Calculated properties

- CsMgF3 (Pm-3m), started as P4/mbm: v2-sregTM calculated band gap 7.09 eV
- Co2PtPd (Pmmm, No. 47): LDA elastic Debye temperature 427.1 K
- In3Na2TiO6 (C2/m, No. 12): PBEsol (remark: doubtful) spin polarisation near the Fermi level -25.28 %
- TiScBr6 (R-3, No. 148), keeping the TiGaBr6 lattice: GAM magnetic moment 0.12 μB/atom
- HfRh2Cu (P4/mmm): HSE06 density of states within about 0.2 eV of the Fermi level 0.410 states/eV per atom, mean Fermi velocity 5.556 10⁵ m/s
- WMo2Pt2 (I4mm): PET-OMat-S (machine-learned potential) volume 15.8 Å³/atom
- Si13C (Imm2), at 10 GPa: r2SCAN volume 17.0 Å³/atom
- AgSb2S4 (R-3m, No. 166): SCAN+rVV10 (remark: doubtful: the reference from which the result counts may be unsound) formation energy -0.24 eV/atom
- MnRuGe (P6_3/mmc, No. 194): HSE06 (remark: doubtful: it includes the strain energy of another functional's geometry) formation energy -0.23 eV/atom
- CaGd3Cd12 (P-6m2, No. 187): PET-OMat-S (machine-learned potential) lowest optical phonon at the zone centre (negative if imaginary) 37.54 cm⁻¹
- ZrTi4Se10 (P-3m1, No. 164): r2SCAN density of states within about 0.4 eV of the Fermi level 0.283 states/eV per atom
- A15 Ta3Sn, at a pressure of 2 GPa: r2SCAN lattice constant a 5.281 Å, density 14.92 g/cm³, mean distance to the nearest neighbour 2.718 Å, shortest distance from Ta to its first shell of neighbours 2.640 Å, longest distance from Ta to its first shell of neighbours 3.234 Å, change in volume -1.018 % [expt.: Ta3Sn (beta-W type, Pm-3n) at ambient pressure: a = 5.278 Å (polycrystal, X-ray diffraction)]
- WFe3Ni4 (I4/mmm, No. 139), at a pressure of 2 GPa: PBEsol+DMFT largest lasting moment of a d shell in the paramagnet 2.052 μB, largest instantaneous moment of a d shell 2.484 μB
- Sc2Ag (I4/mmm, No. 139): MACE-MPA-0 (machine-learned potential) volume 22.3 Å³/atom
- CaAg6Sb2 (P4/mmm, No. 123): MACE-MPA-0 (machine-learned potential) elastic constant C44 3.87 GPa, Poisson's ratio (Hill average) 0.430, longitudinal speed of sound in a polycrystal 2.943 km/s, transverse speed of sound in a polycrystal 1.032 km/s, elastic Debye temperature 124.3 K
- BaMgZnGa2 (C2, No. 5): r2SCAN calculated band gap 0.00 eV
- HfCo2Sn (Pm-3m, No. 221): r2SCAN (remark: doubtful) density of states within about 0.4 eV of the Fermi level 0.219 states/eV per atom
- Bi2O3 (P-42_1c, No. 114): r2SCAN median energy of the optical transitions 6.026 eV
- LaNi2In (R-3m): RPA@r2SCAN formation energy -0.32 eV/atom
- RbCuF6 (R-3, No. 148), keeping the CsCuF6 lattice: r2SCAN bulk modulus 8 GPa
- Ni5Au3 (Cmmm, No. 65): LDA (remark: doubtful: it includes the strain energy of another functional's geometry) formation energy 0.13 eV/atom
- Cd8Cu (C2/m, No. 12): PET-OMat-S (machine-learned potential) volume 21.7 Å³/atom
- α-Sn2P2O7 (P2_1/c, No. 14): SevenNet-0 (machine-learned potential) volume 16.2 Å³/atom [expt.: Sn2P2O7 (P-1): volume 15.01 Å³/atom (93 K, diffraction)]
- La2Rh3Hg (R-3m, No. 166): PBEsol bulk modulus 131 GPa